With RPBE, we obtain for a (010) slab of PdNiSi2 [Pmn2_1] (slab thickness = 16.1 Å) an E_vac − EF of 4.65 eV.
With r2SCAN, we obtain for As at the Si position in Ta2Si [I4/mcm] (6.25% As-doped) a unit-cell parameter a of 6.165 Å, a cell length c of 5.068 Å, a ⟨dNN⟩ (dopant site, 10-fold coordination) of 2.641 Å and a relative change in mean atomic volume of 0.267 %.
Calculations on Al2GeSiO7 [Cm] with PBEsol yield an average volume per atom of 10.5 Å3/atom.
With HSE06@PBE, we obtain for a neutral Zn-on-Cd antisite defect in MgCdZn2O4 [P3m1] (32 atoms per supercell) a calculated widest gap in the density of states around EF of 2.304 eV and a calculated electronic gap between occupied and empty levels of 2.304 eV.
Calculations on an atomically thin sheet of BiSbSe2Te [R3m] (2 monolayers) with HSE06@PBE yield a calculated VBM–CBM gap of 0.94 eV. In experiments on bulk BiSbSe2Te (alloy, R-3m), the band gap is 0.26 eV (5 K, onset of infrared transmittance).
With r2SCAN, we obtain for B2 RuTi [Pm-3m] a unit-cell parameter a of 3.070 Å. Experimentally, it has a = 3.06 Å (CsCl type).
With PBEsol, we obtain for C at the N position (site 4 of 4) in Ge2SiN4 [R3m] (6.25% C-doped) a unit-cell parameter a of 5.709 Å, a cell length c of 14.12 Å, a ⟨dNN⟩ (dopant site, 4-fold coordination) of 1.959 Å and a relative change in mean atomic volume of 0.976 %.
Calculations on alpha-Ta2C [P-3m1] with PBE yield an average volume per atom of 14.0 Å3/atom. In the lab, it shows a volume of 13.77 Å³/atom (293 K, diffraction).
With LDA+U, we obtain for FeAlGaF9 [P3m1] a net magnetic moment μ of 0.42 Bohr magnetons per atom.
Calculations on As at the S position (site 2 of 2) in Cd3SSe2 [R3] (1 out of 4) with PBEsol yield a substitutional energy of 2.15 eV.
With PBE, we obtain for a (100) slab of Si3C2Ge [Imm2] (slab thickness = 9.6 Å) a calculated minimum direct band gap of 0.695 eV.
With PBEsol, we obtain for a neutral In-on-Ga antisite defect (site 2 of 6) in InGa3As2P2 [Pm] (32-site supercell, all Δμ = 0 relative to the elemental phases) a formation enthalpy of 0.39 eV.